Calculated properties

According to GGA-PBE, CoPtNi2Al4 intermetallic (I4/mmm) (biaxially strained by -0.5% in the (001) plane) has a near-Fermi-level density of states (DOS, window half-width ≈ 0.2 eV) of 0.508 states/eV per atom, a spin polarization around the Fermi energy of -22.73 %, a maximum spin magnetic moment on a single atom of 0.843 μB, an elastic strain energy of 0.389 meV per atom and a mean biaxial stress (tension positive) of -0.791 GPa.
At the rev-vdW-DF2 level, Ga4Se3S (P3m1) (+2.4% shear strain between [11-20] and [0001]) shows an average electron effective mass of 0.13 mₑ.
According to r²SCAN, Sr3CrGaO6 (R-3c) has a magnetization M of 0.00 Bohr magnetons per atom.
According to GGA-PBEsol, Ge3N4 (I-43d) has a static k value of 12.3. In the lab, Ge3N4 (phase not stated) shows a static permittivity of 6.5 (film).
According to HSE, TiPtS2Se2 (P2/m) (remark: doubtful: the step to a band edge, which was taken from another method's bands, may not hold here) has a calculated Eg of 0.71 eV.
According to GGA-PBEsol, ordered GaAs0.5Sb0.5 (R3m) (uniaxial strain ε = +4.5% along [0001]) has a volume per atom of 26.3 Å³ per atom.
According to PET-OMat-S (machine-learned potential), hafnium zirconium titanium nitride (Hf2ZrTiN4) (P2/m) has a Hill shear modulus of 138.2 GPa, a Young's modulus E in the Hill approximation of 348.8 GPa, a Voigt-Reuss-Hill Poisson ratio ν_VRH of 0.262, a polycrystalline longitudinal sound velocity of 6.516 km s⁻¹, a polycrystalline transverse sound velocity of 3.700 km s⁻¹ and a Debye temperature derived from elastic moduli of 544.9 K.
According to GW (G0W0 from PBEsol), magnesium cadmium zinc selenide (MgCdZnSe3) (P3m1) has a calculated smallest direct gap of 1.846 eV.
At the rVV10 level, titanium carbide (TiC) (P3m1) shows a volume per atom of 11.4 Å³ per atom. Experiment gives TiC (Fm-3m) a volume of 10.13 Å³/atom (diffraction).
At the r²SCAN level, a two-dimensional (2D) nanosheet of AgCrP2Se6 (+3.6% in-plane uniaxial strain perpendicular to the shortest lattice vector) shows an IP of 5.63 eV.
According to GGA-PBE, cobalt copper cadmium nitride (Co3Cu3Cd2N2) (P-4m2) has a lattice parameter a of 3.898 Å, a c-axis length of 7.856 Å, a ρ_calc of 8.629 g/cc, an average distance from each atom to its closest neighbor of 2.101 Å, a distance from cobalt to the closest atom in its first coordination shell of 1.896 Å and a distance from cobalt to the furthest atom in its first coordination sphere of 1.949 Å.
According to GGA-PBE, purple plague (AuAl2) (Fm-3m) has a ρ_calc of 7.499 g/cc, an average distance from each atom to its closest neighbor of 2.623 Å, a lattice parameter a of 6.057 Å and an avg. NN distance at the Al site (4 neighbors) of 2.623 Å. When it is measured, the density is 7.71 g/cm³ (fcc, X-ray density from lattice constant) and a = 6 Å (fluorite, 298 K).
At the PET-OMat-S (machine-learned potential) level, FePt2Ni3 intermetallic (P4/mmm) (biaxially strained by +2% in the (001) plane) shows an elastic strain energy of 4.994 meV per atom and a mean biaxial stress (tension positive) of 2.835 GPa.
At the DFT-LDA level, molybdenum iron cobalt boride (Mo4FeCoB4) (P4/m) (biaxially strained by +2% in the (110) plane) shows a magnetization M of 0.21 Bohr magnetons per atom.
At the GGA-PBEsol level, barium titanium hafnium oxide (BaTi2HfO6) (P4/mmm) shows a near-Fermi-level density of states (DOS, window half-width ≈ 0.2 eV) of 0.454 states/eV per atom.
At the PET-MAD-S 1.6 (machine-learned potential) level, tetragonal ZrO2 (biaxially strained by -3% in the (100) plane) shows a volume per atom of 10.9 Å³ per atom. In the lab, unstrained ZrO2 (P42/nmc) shows a volume of 11.13 Å³/atom (diffraction).
At the HSE06@PBE level, NaSbTe2 (R-3m) shows a calculated smallest direct gap of 1.491 eV. Experiment gives NaSbTe2 (alloy, Fm-3m) a band gap of 0.47 eV.
At the r²SCAN level, lithium gold oxide (LiAuO) (C2/c) (at p = 2.5 GPa) shows a volume per atom of 12.9 Å³ per atom.
At the PET-MAD-S 1.6 (machine-learned potential) level, BeZnSeTe (P3m1) (remark: without LO-TO splitting) shows a highest-frequency Γ mode without LO–TO splitting of 462 cm⁻¹.
At the GGA-PBE level, HfSi3C2Ge2 (P3m1) (at 15 GPa) shows a near-Fermi-level density of states (DOS, window half-width ≈ 0.2 eV) of 0.252 states/eV per atom.
According to r²SCAN, ordered Sn0.125Ge0.125Si0.75 (R3m) has a lowest optical phonon frequency at Γ (imaginary shown as negative) of 96.35 cm⁻¹.
According to LDA+SOC, Ge5As3 (P4/mmm) (P4/mmm-type order, 58% pairs of dissimilar atoms) (remark: doubtful) has a near-Fermi-level density of states (DOS, window half-width ≈ 0.2 eV) of 0.508 states/eV per atom.
According to GGA-PBEsol, iron lead tantalum oxide (FePb2TaO6) (Pmna) (remark: not the ground state) has a magnetization M of 0.39 Bohr magnetons per atom.
At the revPBE+D3 level, Al4PSb3 (Pmm2) (+2% biaxial strain in the (001) plane, other dimensions held) shows a calculated Eg of 0.72 eV.
According to DFT-LDA, HgZn2In intermetallic (F-43m) has a formation enthalpy of 0.19 eV atom⁻¹.
At the SevenNet-l3i5 (machine-learned potential) level, silver ruthenium silicide (AgRu3Si2) (P6/mmm) (remark: without LO-TO splitting) shows a highest-frequency Γ mode without LO–TO splitting of 432 cm⁻¹.
At the GGA-PBEsol level, Ti2TaRu3 (Cmmm) (+1.5% shear strain between [001] and [100]) shows an elastic strain energy of 1.004 meV per atom and a σ_shear of 1.472 GPa.
At the PET-OMat-S (machine-learned potential) level, SrScSn2Si2 (Amm2) (-0.5% biaxial strain in the (001) plane) shows an elastic strain energy of 0.378 meV per atom and a mean biaxial stress (tension positive) of -0.506 GPa.
At the GGA-PBEsol level, ordered Ga0.2Al0.8As (R3m) (biaxially strained by +0.5% in the (11-20) plane) shows a volume per atom of 23.0 Å³ per atom.
According to r²SCAN, WTiCN (P-3m1) (biaxially strained by -1.5% in the (0001) plane) (remark: doubtful: it includes the strain energy of another functional's geometry) has an elastic strain energy of 17.61 meV per atom.
According to SevenNet-l3i5 (machine-learned potential), MnFe2PdNi2 (Cm) has a Hill shear modulus of 44.01 GPa, a Young's modulus E in the Hill approximation of 119.7 GPa, a Voigt-Reuss-Hill Poisson ratio ν_VRH of 0.360, a polycrystalline longitudinal sound velocity of 4.831 km s⁻¹, a polycrystalline transverse sound velocity of 2.261 km s⁻¹ and a Debye temperature derived from elastic moduli of 326.1 K.
At the PET-MAD-S 1.6 (machine-learned potential) level, Ba2SrTi3O9 (Pm) (+1.6% biaxial strain in the (001) plane, other dimensions held) shows an elastic strain energy of 5.862 meV per atom and a mean biaxial stress (tension positive) of 4.412 GPa.